Bi2Sb4Se9 (space group P-1) | PBEsol+D3(BJ) (remark: doubtful: it includes the strain energy of another functional's geometry) | ΔE_f: -0.30 eV atom⁻¹
FeCo5Ni2 (space group I4/mmm) | MACE-MPA-0 (machine-learned potential) | ΔE_f: 0.02 eV atom⁻¹
MgSnO2 (space group Pmm2) | rVV10 | ΔE_f: -1.94 eV atom⁻¹
CdHgMg2SSe3 (space group Cm) | rSCAN (remark: doubtful: it includes the strain energy of another functional's geometry) | ΔE_f: -0.99 eV atom⁻¹
Cd2Hg2SeTe3 (space group Pm) | DFT (LDA) (remark: doubtful: it includes the strain energy of another functional's geometry) | ΔE_f: -0.24 eV atom⁻¹
Zn6Se4TeS (space group C222) | DFT-PBEsol | ΔE_f: -0.63 eV atom⁻¹
CoNi2Cu (space group P4/mmm) | DFT-HSE06 (remark: doubtful: it includes the strain energy of another functional's geometry) | ΔE_f: 0.01 eV atom⁻¹
Sr2InReO6 (space group P2_1/c) | DFT-HSE06 | ΔE_f: -2.19 eV atom⁻¹
Au7In3 (space group P-3c1) | DFT (LDA) (remark: doubtful: it includes the strain energy of another functional's geometry) | ΔE_f: -0.14 eV atom⁻¹
Nb10PtAu (space group P-1) | DFT-HSE06 | ΔE_f: -0.18 eV atom⁻¹
Cu4Cd2Ge2SeSTe6 (space group Cm) | DFT-HSE06 | ΔE_f: -0.34 eV atom⁻¹
Ru2CoNi2Al5 (space group P4mm) | OFR2 (remark: doubtful: it includes the strain energy of another functional's geometry) | ΔE_f: -0.66 eV atom⁻¹
HZn2BO4 (space group P2_1) | SOGGA (remark: doubtful: it includes the strain energy of another functional's geometry) | ΔE_f: -1.69 eV atom⁻¹; vs experiment: formation enthalpy -3030 kJ/mol for Zn4B2H2O8, or -1.963 eV/atom (powder, solution calorimetry in hydrochloric acid)
MnSnSe4 (space group C2/m), freestanding sheet, 1 ML | rVV10 | ΔE_f: -0.24 eV atom⁻¹
Li8O2BrCl3 (space group Amm2) | RPA@r2SCAN | ΔE_f: -2.02 eV atom⁻¹
HfZrTaS6 (space group P312), freestanding sheet, 1 ML | r2SCAN+SOC (remark: doubtful: it includes the strain energy of another functional's geometry) | ΔE_f: -1.56 eV atom⁻¹
GaAl3AsPSb2 (space group Cm) | DFT-HSE06 | ΔE_f: -0.40 eV atom⁻¹
RuNiGe4 (space group I4/mcm) | vdW-DF2 | ΔE_f: 0.07 eV atom⁻¹
Y2Ni8SiGe (space group Immm) | DFT-r2SCAN | ΔE_f: -0.55 eV atom⁻¹
Ag3VTe4 (space group P-43m) | r2SCAN+SOC | ΔE_f: -0.20 eV atom⁻¹
BaSr2Au3In9 (space group Fmm2) | DFT-HSE06 (remark: doubtful: it includes the strain energy of another functional's geometry) | ΔE_f: -0.51 eV atom⁻¹
TiNbC (space group R3m) | DFT-PBEsol | ΔE_f: -0.61 eV atom⁻¹
Al2GaTe3 (space group C2/m) | DFT-PBEsol | ΔE_f: -0.25 eV atom⁻¹
HgZn4S3Te2 (space group R3m) | SevenNet-l3i5 (machine-learned potential) | ΔE_f: -0.48 eV atom⁻¹
Y2PdGa2 (space group C2/m) | DFT-r2SCAN | ΔE_f: -0.87 eV atom⁻¹
MgAgCu2 (space group I4/mmm) | DFT-HSE06 (remark: doubtful: it includes the strain energy of another functional's geometry) | ΔE_f: -0.06 eV atom⁻¹
Bi3Sb3S4Te5 (space group P1) | r2SCAN+D3(BJ) | ΔE_f: -0.25 eV atom⁻¹
Ti2TaGe6 (space group C222) | DFT-r2SCAN | ΔE_f: -0.34 eV atom⁻¹
Mn5BeTe6 (space group Cm) | SCAN+rVV10 (remark: not the ground state; doubtful: it includes the strain energy of another functional's geometry) | ΔE_f: -0.38 eV atom⁻¹
Ni2GaP (space group P21/c) | r2SCAN+rVV10 | ΔE_f: -0.49 eV atom⁻¹
MgCdZn2Se4 (space group Cm) | r2SCAN+D3(BJ)-ATM (remark: doubtful: it includes the strain energy of another functional's geometry) | ΔE_f: -0.95 eV atom⁻¹
Ba3Sn8Bi (space group P3m1) | r2SCAN+SOC | ΔE_f: -0.42 eV atom⁻¹